DFT results

Task: estimate the DFT (r2SCAN) result for Nb₂TaRe (space group P2/m).
Answer: density of states within about 0.2 eV of the Fermi level 0.670 states/eV per atom and mean Fermi velocity 5.848 10⁵ m/s

Q: What does PET-OMat-S (machine-learned potential) give for Nb₃WCo₁₂ (space group P4/mmm)?
A: The bulk modulus is 212 GPa.

Q: What does vdW-DF-cx give for tetragonal BaTiO₃ (space group P4mm) (-0.5% [001] uniaxial strain)?
A: The energy relative to the unstrained cell is 0.137 meV/atom and the uniaxial stress, positive in tension is -0.696 GPa.

Q: What does revTPSS give for ordered Pd₂Ge₀.₇₅Si₀.₂₅ (space group Pmm2)?
A: The density of states within about 0.4 eV of the Fermi level is 0.443 states/eV per atom.

Q: What does DFT (PBEsol) give for SiPdGe (space group P4/nmm)?
A: The density is 7.136 g/cm³, the mean distance to the nearest neighbour is 2.525 Å, the lattice constant a is 3.398 Å, the lattice constant c is 8.346 Å and the mean distance from the Si site to its 12 nearest neighbours is 2.907 Å.

Task: estimate the PET-MAD-S 1.6 (machine-learned potential) result for Te₂MoO₉ (space group Cmmm).
Answer: bulk modulus 161 GPa

Q: What does HSE06@PBE give for Cs₂LiBiCl₆ (space group P4/mmm)?
A: The calculated smallest direct gap is 2.359 eV.

Task: estimate the DFT (PBE) result for Bi₂ScAlO₆ (space group P4/mmm) (under 6 GPa).
Answer: volume 12 Å³/atom

Q: What does DFT (PBEsol) give for C14 Laves phase TiFe2 (space group P63/mmc) (-1% biaxial strain in the (11-20) plane) (remark: doubtful)?
A: The energy relative to the unstrained cell is 2.757 meV/atom.

Q: What does DFT (PBE) give for LiCuBr2 (space group P4/mmm)?
A: The formation energy is -0.9 eV/atom.

Measurements on CsBr (Pm-3m) find a band gap of 7.18 eV.
Q: What does HSE06@PBE give for CsCl-type CsBr (space group Pm3̄m)?
A: The calculated band gap is 5.7 eV.

Q: What does PET-MAD-S 1.6 (machine-learned potential) give for AuAlSn₂O₆ (space group Pmm2) (under 5 GPa)?
A: The volume is 12 Å³/atom.

Task: estimate the HSE06@PBE result for LuGaO3 (space group P63/mmc) (-2.4% biaxial strain in the (11-20) plane, other dimensions held).
Answer: calculated band gap 4.5 eV

Task: estimate the PBE+D3(BJ) result for 1T-PtSe₂ (biaxially strained by -1% in the (0001) plane).
Answer: density of states within about 0.2 eV of the Fermi level 0.244 states/eV per atom, energy relative to the unstrained cell 2.397 meV/atom and mean in-plane stress, positive in tension -1.949 GPa

Q: What does DFT (PBEsol) give for CdZrO3 (space group Pm-3m)?
A: The shear modulus (Hill average) is 62.06 GPa, the Young's modulus (Hill average) is 165.9 GPa, the elastic constant C11 is 328.1 GPa, the elastic constant C12 is 89.95 GPa, the elastic constant C44 is 38.85 GPa and the Poisson's ratio (Hill average) is 0.337.

Q: What does DFT (r2SCAN) give for VTaC₂ (space group P4/mmm)?
A: The density of states within about 0.2 eV of the Fermi level is 0.489 states/eV per atom, the mean Fermi velocity is 5.342 10⁵ m/s, the shear modulus (Hill average) is 228.4 GPa, the Young's modulus (Hill average) is 554.7 GPa, the elastic constant C11 is 623.6 GPa and the elastic constant C12 is 222.8 GPa.

Q: What does DFT (r2SCAN) give for ordered Sn₀.₂₅Si₀.₇₅ (space group P4̄m2)?
A: The lowest optical phonon at the zone centre (negative if imaginary) is 106.5 cm⁻¹.

Q: What does r2SCAN+rVV10 give for a sheet of Mo3Se5S (-0.75% biaxial strain in its plane) (remark: doubtful)?
A: The ionization potential is 5.7 eV.

Experimentally, Si (Fd-3m) has a bulk modulus of 98 GPa (diamond).
Q: What does DFT (PBE) give for diamond cubic Si (space group Fd-3m)?
A: The bulk modulus is 89 GPa.

Task: estimate the DFT (PBE) result for beta-NaS.
Answer: calculated smallest direct gap 1.256 eV

Task: estimate the rev-vdW-DF2 result for Ge₂Ga₂Te₅ (space group P3̄m1) (biaxially strained by +0.8% in the (0001) plane).
Answer: volume 27 Å³/atom

Q: What does WC give for Sn₂SeO₃ (space group R3̄m)?
A: The formation energy is -1.2 eV/atom.

Task: estimate the DFT (PBEsol) result for NiAs (space group Cmc2₁).
Answer: density of states within about 0.4 eV of the Fermi level 0.552 states/eV per atom

Task: estimate the DFT (LDA) result for YSc2InN4 (space group I-4m2).
Answer: hole mass (harmonic mean over directions) 0.325 m_e, shear modulus (Hill average) 132.2 GPa, Young's modulus (Hill average) 324.4 GPa, elastic constant C11 361.5 GPa and elastic constant C12 112.2 GPa

Task: estimate the HSE03 result for YScSi₂O₇ (space group C2) (biaxially strained by +2.4% in the (001) plane).
Answer: calculated smallest direct gap 6.214 eV

Task: estimate the DFT (PBE) result for ordered Ge₀.₂₅Si₀.₇₅O₂ (space group C2/m) (biaxially strained by +0.5% in the (100) plane).
Answer: lattice constant a 8.536 Å, lattice constant b 5.527 Å, lattice constant c 4.321 Å, density 4.642 g/cm³, mean distance to the nearest neighbour 1.793 Å and shortest distance from O to its first shell of neighbours 1.776 Å

Q: What does revTPSS give for ZrTi₅C₂N₂ (space group C2)?
A: The density of states within about 0.2 eV of the Fermi level is 0.760 states/eV per atom.

Task: estimate the MACE-MPA-0 (machine-learned potential) result for Ba2Sn3 (space group Immm).
Answer: bulk modulus 29 GPa

In experiments on NaIO2F2 (Cmcm), the volume is 15.43 Å³/atom (293 K, diffraction).
Q: What does vdW-DF2 give for NaIO₂F₂ (space group Cmcm)?
A: The volume is 16 Å³/atom.

Q: What does SevenNet-0 (machine-learned potential) give for TaP₂ (space group C2/m)?
A: The formation energy is -0.7 eV/atom.

Q: What does DFT (PBEsol) give for HfMo₂Cr (space group P2/m)?
A: The bulk modulus is 216 GPa.

Q: What does GFN1-xTB (tight binding) give for ordered Si₀.₅Sn₀.₅ (space group Fm3̄m)?
A: The volume is 20 Å³/atom.